Crystal & Symmetry & System & Method & Remark & Result & lab value \\
\hline
ZrRuAg2 & I4/mmm & - & DFT (PBEsol) & - & lowest zone-centre optic mode frequency (negative when imaginary) 122.4 cm-1; e-ph resistivity at room temperature (I ∥ ab) 25.30 μΩ cm; c-axis electron-phonon resistivity at room temperature 12.59 μΩ cm; electron-phonon coupling parameter 0.180; mean free path of electrons at room temperature 12.82 nm & - \\
Mg3ScAg4 & P4/mmm, #123 & - & r2SCAN meta-GGA & - & DOS within ~0.2 eV of EF 0.438 states/eV per atom & - \\
GaAlNP & P-4m2, #115 & - & DFT (PBEsol) & - & bulk modulus B 122 GPa & - \\
VBiO5 & C2/c & +1.5% biaxial strain in the (001) plane & DFT (PBEsol) & - & lowest zone-centre optic mode frequency (negative when imaginary) 35.32 cm-1 & - \\
Ag3Sb & Pmmn, #59 & (010) plane strained biaxially by +2.25% & HSE06 hybrid DFT & - & atomic volume 20.1 A^3/atom & unstrained Ag3Sb (Pmmn): volume = 19.03 Å³/atom (diffraction) \\
SrMgAu2Si2 & P-3m1, #164 & - & DFT (PBEsol) & - & elastic modulus C33 88.32 GPa; elastic modulus C44 34.03 GPa; Voigt-Reuss-Hill Poisson ratio ν_VRH 0.282; longitudinal acoustic velocity (polycrystalline average) 4.158 km s⁻¹; S-wave velocity of the polycrystalline material 2.290 km s⁻¹; θD^el 280.7 K & - \\
ordered TiPtPdIn0.5Al0.5 & P-4m2, #115 & - & DFT (PBEsol) & without LO-TO splitting & highest phonon wavenumber at q = 0 (without LO–TO splitting) 308 cm-1 & - \\
Sn3ZnSSe3 & R3m, #160 & - & DFT (PBEsol) & - & crystal density 5.960 g cm⁻³; mean nearest-neighbor separation 2.730 Å; a-axis lattice constant 3.998 Å; c-axis lattice parameter 41.70 Å; ⟨d⟩ from the Zn site to its 6 NNs 2.722 Å & - \\
AlBiO4 & P3121, #152 & - & DFT (PBEsol) & - & calculated VBM–CBM gap 1.25 eV & - \\
Cu2ZnSiSe2Te2 & Fmm2, #42 & - & PET-MAD-S 1.6+D3(BJ) (machine-learned potential) & - & θD^el 256.7 K & - \\
ordered RbGaSi0.5Ge0.5 & Amm2, #38 & - & r²SCANh & - & atomic volume 29.5 A^3/atom & - \\
TaPt2 & Cmcm, #63 & ε_[100] = +1.5%, uniaxial & MACE-MPA-0 (machine-learned potential) & - & atomic volume 16.4 A^3/atom & unstrained TaPt2 (Cmcm): volume = 15.90 Å³/atom (diffraction) \\
half-Heusler NbIrGe & F-43m & +3% uniaxial strain along [111] & r2SCAN meta-GGA & - & strain energy Es 12.40 meV atom⁻¹; uniaxial normal stress (compression negative) 7.426 GPa & - \\
Ca4N4SeS & C2 & - & PBEsol+D3(BJ) & - & atomic volume 16.5 A^3/atom & - \\
CuMnAs & P4/nmm, #129 & (001) plane strained biaxially by -3% & HSE06 hybrid DFT & not the ground state; doubtful: it relaxed to a cell whose proportions differ from the given one's by over 8% & atomic volume 15.7 A^3/atom & - \\
NaMg4SbBi2 & P4/mmm, #123 & - & HLE17 & - & reciprocal of the direction-averaged inverse hole effective mass 0.341 m0 & - \\
CdSbO2F & P21/m & -0.5% biaxial strain in the (100) plane & r²SCAN+D3(BJ) & - & strain energy Es 0.351 meV atom⁻¹; average in-plane stress (tensile positive) -0.727 GPa & - \\
rhombohedral V2O3 & - & - & r2SCAN meta-GGA & - & DOS within ~0.4 eV of EF 0.479 states/eV per atom; spin polarization near EF 99.14 %; maximum atom-resolved spin moment 1.660 μ_B & ordered moment = 1.2 μB (for V) \\
ordered Ba0.5Sr1.5Zn & P4mm, #99 & +2% [001] uniaxial strain, lateral dimensions fixed & r2SCAN meta-GGA & - & DOS within ~0.2 eV of EF 0.826 states/eV per atom; strain energy Es 1.661 meV atom⁻¹; uniaxial normal stress (compression negative) 0.643 GPa & - \\
FeMn2CoAl2 & I4/mmm, #139 & - & PBEsol+SOC & - & magnetization M 1.38 μB per atom & - \\
ordered GaSe0.5S0.5 & R3m, #160 & ε_[1-100] = -0.5%, uniaxial & SevenNet-l3i5+D3(BJ) (machine-learned potential) & - & strain energy Es 0.131 meV atom⁻¹; uniaxial normal stress (compression negative) -0.369 GPa & - \\
PdPtS2 & I4122 & - & TM & - & atomic volume 18.5 A^3/atom & - \\
PbCu2O2 & I41/amd, #141 & - & DFT (PBEsol) & - & formation energy -0.61 eV atom⁻¹ & - \\
InSbO3 & R3m, #160 & at p = 3 GPa & DD-PBE0 & - & calculated VBM–CBM gap 5.22 eV & - \\